Calculated properties

Task: estimate the PBEsol result for ordered PtSe₀.₁₂₅S₀.₈₇₅ in P1, triclinic (uniaxial [010] strain of +1.6%).
Answer: calculated energy band gap 0.2 eV

Task: estimate the r²SCAN result for LaCuSe in P4/nmm.
Answer: DOS within ~0.2 eV of E_F 0.075 states/eV per atom

Q: What does PBEsol give for Mg₄Pt₂PdAu in R3̄m, rhombohedral?
A: The enthalpy of formation is -0.7 eV per atom.

Task: estimate the PBEsol result for AgIn₃As₂Te₂ in P4̄m2, tetragonal.
Answer: enthalpy of formation -0.2 eV per atom

Task: estimate the LDA result for Au2In2Sb in P-3m1 (+1% biaxial strain in the (0001) plane) (remark: doubtful).
Answer: DOS within ~0.2 eV of E_F 0.398 states/eV per atom

Task: estimate the r2SCAN+rVV10 result for ordered W₀.₅Mo₀.₅Se₀.₂₅Te₁.₇₅ in Cm, monoclinic ((100) in-plane biaxial strain of -1%).
Answer: lattice parameter a 29.05 Å, unit cell dimension b 3.478 Å, length of lattice vector c 6.028 Å, ρ_calc 8.536 g/cm3, mean nearest-neighbour distance 2.672 Å and shortest bond length from W to its first coordination sphere 2.551 Å

Q: What does PBEsol give for MnPt₇Si₂ in I4/mmm, tetragonal?
A: The DOS within ~0.2 eV of E_F is 0.439 states/eV per atom, the electron spin polarization in an energy window around E_F is 9.70 % and the maximum local spin moment is 3.756 Bohr magnetons.

Task: estimate the PET-OMat-S (machine-learned potential) result for cubic perovskite LaScO3 in Pm-3m (remark: without LO-TO splitting).
Answer: ω_max(Γ) 624 cm⁻¹

Q: What does LDA (VWN) give for manganese monoselenide (MnSe) in P3̄m1, trigonal ((0001) in-plane biaxial strain of +1%)?
A: The magnetic moment per atom is 0.0 μB/atom.

Task: estimate the PET-MAD-S 1.6 (machine-learned potential) result for Au2CuP in P4/mmm.
Answer: lowest optical-branch frequency at the BZ center (negative for an imaginary mode) 52.28 cm⁻¹

Task: estimate the PET-OMat-S (machine-learned potential) result for Zn₇Al₃ in C2/m, monoclinic.
Answer: enthalpy of formation 0.0 eV per atom

Measurements on C17H22O5S (P1) at ambient pressure find a volume of 9.11 Å³/atom (100 K, diffraction).
Q: What does r2SCAN+D3(BJ) give for C₁₇H₂₂O₅S in P1, triclinic (at 6 GPa) (remark: doubtful: the cell isn't fully relaxed)?
A: The volume is 7 Å3/atom.

Task: estimate the AM05 result for AlB₂Sb₃ in P6₃mc, hexagonal.
Answer: DOS within ~0.4 eV of E_F 0.155 states/eV per atom

Q: What does r2SCAN+rVV10 give for LaIrFeB₂ in I4̄m2, tetragonal?
A: The calculated energy band gap is 0.0 eV.

Q: What does PBEsol give for MnPd₂In in Fm3̄m, cubic ((001) in-plane biaxial strain of +2%)?
A: The ρ_calc is 10.08 g/cm3, the mean nearest-neighbour distance is 2.737 Å, the shortest bond length from In to its first coordination sphere is 2.737 Å, the maximum first-shell bond length around indium is 2.737 Å and the out-of-plane strain ε_⊥ for the (001) orientation is -3.468 %.

When AgSbS2 (phase not stated) is measured, the formation enthalpy is -0.267 eV/atom (298 K, EMF).
Q: What does GAM give for silver antimony disulfide (AgSbS₂) in P4mm, tetragonal?
A: The enthalpy of formation is -0.1 eV per atom.

Q: What does PBEsol give for Cr₃Fe₅ in Cmmm, orthorhombic ((001) in-plane biaxial strain of +2%) (remark: doubtful)?
A: The DOS within ~0.2 eV of E_F is 1.125 states/eV per atom, the electron spin polarization in an energy window around E_F is -20.00 %, the maximum local spin moment is 1.116 Bohr magnetons, the total energy per atom referenced to zero strain is 7.149 meV/atom and the avg. in-plane stress (+ = tension) is 5.231 GPa.

Task: estimate the HSE06 result for La₂Au₂Cu in C2/m, monoclinic.
Answer: volume 25 Å3/atom

Q: What does PBEsol give for AuFeClBr₃ in P1, triclinic?
A: The volume is 30 Å3/atom.

Task: estimate the BLYP result for ordered Mg₀.₈Zn₀.₂S₀.₂Se₀.₈ in P1, triclinic (uniaxial [001] strain of -2%).
Answer: conduction-band effective mass 0.20 mₑ

Task: estimate the SevenNet-l3i5 (machine-learned potential) result for yttrium monocarbide (YC) in Cmcm, orthorhombic.
Answer: volume 15 Å3/atom

Q: What does MS1 give for Ti₃C₂Si MAX phase ((101̄0) in-plane biaxial strain of +3%)?
A: The DOS within ~0.4 eV of E_F is 0.317 states/eV per atom.

Task: estimate the TPSS result for RhB₂ in Pmmn, orthorhombic (remark: doubtful: it includes the strain energy of another functional's geometry).
Answer: enthalpy of formation -0.1 eV per atom

Q: What does LDA+U give for cubic BaFeO₃ in Pm3̄m, cubic?
A: The DOS within ~0.2 eV of E_F is 0.331 states/eV per atom, the electron spin polarization in an energy window around E_F is 13.68 % and the maximum local spin moment is 3.775 Bohr magnetons.